DFT results

[SevenNet-0+D3(BJ) (machine-learned potential)] Cs2PdF3Br (Amm2), -0.75% biaxial strain in the (001) plane: mean atomic volume = 26.6 Å^3/atom
[SevenNet-0 (machine-learned potential)] Pb4Sn3S6Se (Cm, no. 8), external pressure of 1 GPa: mean atomic volume = 26.2 Å^3/atom
[r²SCAN] Mo3Al2C (P4_132, no. 213), under uniaxial strain of -1.6% in the [111] direction: mean atomic volume = 13.3 Å^3/atom
[MACE-MPA-0 (machine-learned potential)] TaMoRuCo4Rh (Amm2, no. 38): mean atomic volume = 12.8 Å^3/atom
[rev-vdW-DF2] wurtzite magnesium telluride: mean atomic volume = 34.0 Å^3/atom [measured: volume = 32.42 Å³/atom (diffraction)]
[r²SCAN+rVV10] Sn4Mg4Te3Se5 (Cmm2): mean atomic volume = 30.9 Å^3/atom
[r²SCAN] HfTiCSi (Pm, no. 6), (100) in-plane biaxial strain of +3%: mean atomic volume = 14.7 Å^3/atom
[GGA-PBEsol] CdHg3PbSe5 (Imm2, no. 44): mean atomic volume = 30.6 Å^3/atom
[PET-OMat-S (machine-learned potential)] Cd6ZnS2Se5 (R3m, no. 160), (0001) in-plane biaxial strain of -2.4%: mean atomic volume = 27.1 Å^3/atom
[PET-OMat-S+D3(BJ) (machine-learned potential)] Ca2CdPSb (Cmc2_1, no. 36), under uniaxial strain of -1% in the [100] direction: mean atomic volume = 25.8 Å^3/atom
[optB88-vdW] Cu2GaAlO4 (P-3m1, no. 164): mean atomic volume = 10.7 Å^3/atom
[GGA-PBEsol] Cu2Zn3Ga3 (R32, no. 155): mean atomic volume = 14.2 Å^3/atom